Calculated properties

* monoclinic PtSnS2Se2 (Cm), 2D form, 4-layer: r2SCAN+D3(BJ) (remark: doubtful) ionization energy 4.80 eV
* tetragonal ordered Mg0.2Cd0.8Se(1 0 0) surface (I-4), 9.6 Å thick film: HISS electron affinity 4.43 eV
* 1T-HfTe2, substitutional Br on the Te site (Br_{Te}), 1 of 18 replaced: SOGGA (remark: doubtful: it includes the strain energy of another functional's geometry) substitution energy -0.82 eV
* SrHgSn (Cmc21), neutral Sr vacancy, 24-atom cell: vdW-DF3-opt1 density of states within about 0.4 eV of the Fermi level 0.306 states/eV per atom
* Ti2NbGe6 (C222): PBEsol (remark: without LO-TO splitting) highest zone-center phonon 285 cm⁻¹
* CaAu4Cd2 (I4/mmm): r2SCAN theoretical band gap 0.00 eV
* MgMnCr4Se8 (I-4m2): r2SCAN lattice constant a 7.558 Å, lattice constant c 10.69 Å
* rhombohedral Zn17AgSe18 (zinc silver selenide) (R3m): r2SCAN lattice constant a 12.02 Å, lattice constant c 19.79 Å
* EuFe4P12 (Im-3), Mn substituting for Fe, 1 in 8: PBEsol lattice constant a 7.740 Å, mean distance from the doped site to its 6 nearest neighbours 2.290 Å, change in volume per atom 0.917 %
* TaRh2Ni (P4/mmm), neutral Ni vacancy, 32-atom cell, from the pure elements: SevenNet-0 (machine-learned potential) formation energy 1.44 eV
* Y3Ag2Al (P4/mmm): PET-OMAD-S (machine-learned potential) bulk modulus 65 GPa
* tetragonal Rb2TeO2F4(1 0 1) surface (I4/m), 5.1 Å thick film: r2SCAN surface energy 0.13 J/m²
* orthorhombic LaCoGe2 (lanthanum cobalt germanide) (Cmcm), (0 0 1) facet, 12.6 Å thick film: PBEsol work function 3.90 eV
* monoclinic Pd-Cu-Sn compound Pd4Cu3Sn2 (C2/m): PBEsol density of states within about 0.4 eV of the Fermi level 0.333 states/eV per atom
* CaScPt2Al (I-4m2): PBEsol density of states within about 0.4 eV of the Fermi level 0.559 states/eV per atom
* orthorhombic SrY2O4 (strontium yttrium oxide) (Cmcm): SevenNet-0 (machine-learned potential) shear modulus (Hill average) 50.32 GPa, Young's modulus (Hill average) 131.1 GPa, Poisson's ratio (Hill average) 0.303, longitudinal speed of sound in a polycrystal 5.904 km/s, transverse speed of sound in a polycrystal 3.139 km/s, elastic Debye temperature 420.6 K; vs expt.: SrY2O4 (Pnma): shear modulus 64 GPa (polycrystal, 99% dense, ultrasonic pulse-echo), Young's modulus 162 GPa (polycrystal, 99% dense, ultrasonic pulse-echo), longitudinal speed of sound 6.175 km/s (polycrystal, 99% dense, ultrasonic pulse-echo), transverse speed of sound 3.479 km/s (polycrystal, 99% dense, ultrasonic pulse-echo), Debye temperature 471 K (polycrystal, 99% dense, from elastic constants, from ultrasonic speeds of sound)
* tetragonal La2H5 (lanthanum hydride) (I41/amd): PET-OMat-S (machine-learned potential) volume 12.6 Å³ per atom
* SrAu2Cu (R-3m), Ag substituting for Cu, 1 in 8: BEEF-vdW (remark: doubtful: it includes the strain energy of another functional's geometry) substitution energy -0.08 eV
* weberite-type Ag2Te2O7: LDA theoretical band gap 0.00 eV
* orthorhombic Hf3AlN (hafnium aluminum nitride) (Cmcm), substitutional As on the Al site (As_{Al}), 1 of 6 replaced: PBEsol substitution energy -1.31 eV
* hP12-WB2 (P63/mmc), substitutional Ir on the W site (Ir_{W}), 1 of 16 replaced: PBEsol density of states within about 0.4 eV of the Fermi level 0.273 states/eV per atom
* ZrCo2Ni4, (101) film, about 11 Å thick (on the ordered crystal's own axes), with Pt for the outermost Ni: PBEsol density of states within about 0.2 eV of the Fermi level 1.090 states/eV per atom, spin polarisation near the Fermi level -45.98 %, largest spin moment on one atom 1.641 μB
* C49 HfGe2, neutral Ge-on-Hf antisite defect (Ge_{Hf}), cell size N_atoms = 30: PBEsol density of states within about 0.4 eV of the Fermi level 0.272 states/eV per atom
* trigonal HgZn2Te3 (mercury zinc telluride) (P3m1), (11-20) facet, 4.4 Å thick film: LDA (remark: doubtful: it includes the strain energy of another functional's geometry) surface energy 0.34 J/m²